defect chalcopyrite cadmium indium telluride / HSE06, corrected for spin-orbit coupling / theoretical electronic band gap: 1.4 eV; vs lab value: band gap = 1.27 eV (optical absorption)
mercury(II) sulfate (Pmn21) / B3LYP / theoretical electronic band gap: 3.3 eV; vs lab value: band gap = 4.13 eV (298 K, UV-Vis-NIR transmittance)
YAH (yttrium monoaluminate) / r²SCAN / theoretical electronic band gap: 4.4 eV
marcasite-type osmium diphosphide, on the r2SCAN structure / r2SCANh / theoretical electronic band gap: 1.4 eV; vs lab value: band gap = 1.2 eV (C18)
titanium(II) bromide (P-3m1) / optB88-vdW / theoretical electronic band gap: 0.0 eV
spinel LiTi2O4 (Fd-3m) / vdW-DF3-opt2 / theoretical electronic band gap: 0.0 eV
ammonium chloride phase III / PBE / theoretical electronic band gap: 4.9 eV
Tl3CuNb2Se12 (P21/c), on the r2SCAN+rVV10 structure / PBE0 / theoretical electronic band gap: 2.3 eV
marokite (CaMn2O4) / HSE06 / theoretical electronic band gap: 3.9 eV
rock-salt YbSe (Fm-3m) / revPBE / theoretical electronic band gap: 0.0 eV; vs lab value: band gap = 1.35 eV (lower end of a quoted experimental range)
Nd4InSbS9 (P43212), on the r2SCAN structure / PBE0 (remark: 4f levels left out) / theoretical electronic band gap: 3.8 eV; vs lab value: Nd4InSbS9 (tetragonal): band gap = 2.12 eV
Tb3Fe5O12 (Ia-3d) / r²SCAN (remark: 4f levels left out) / theoretical electronic band gap: 1.5 eV